Computed values

Crystal	Space group	System	Functional	Calculated energy band gap [eV]	expt.
ordered Mg0.75Zn0.25O	P3m1, #156	uniaxially strained by +1% along [0001]	PBEsol0	4.42	-
ordered TlBr0.6I0.4	C2/m, #12	-	sX-LDA	2.30	-
Cr4Ni	Fmmm, #69	-	hybrid DFT (HSE06)	0.00	-
Ni2B	I4/mcm, #140	uniaxial ε_[001] = +2.4%, ε_⊥ = 0	WC	0.00	unstrained Ni2B (I4/mcm): band gap = 0 eV (metallic, no gap)
AgMg2AlS4	I-42m, #121	-	hybrid DFT (HSE06)	3.55	-
defect zinc-blende Si3P4	-	+1.5% isotropic strain within the (110) plane	vdW-DF	0.65	-
Fr2AgGaF6	Fm-3m, #225	under biaxial strain of +1.5% in the (111) plane, other dimensions fixed	DFT (PBEsol)	2.52	-
hawleyite (CdS)	-	-	DFT (PBEsol)	1.01	band gap = 2.5 eV
Ru3Al5	Pmm2	-	hybrid DFT (HSE06)	0.00	-
B3PAsSb	P3m1, #156	uniaxially strained by -1.6% along [0001]	hybrid DFT (HSE06)	1.16	-
Mg2CdZnO4	I-42m	-	DFT (PBEsol)	1.35	-
InSbSe3	Cmc2_1, #36	uniaxially strained by +3% along [100]	mTASK	0.65	unstrained InSbSe3 (α, orthorhombic): band gap = 1.1 eV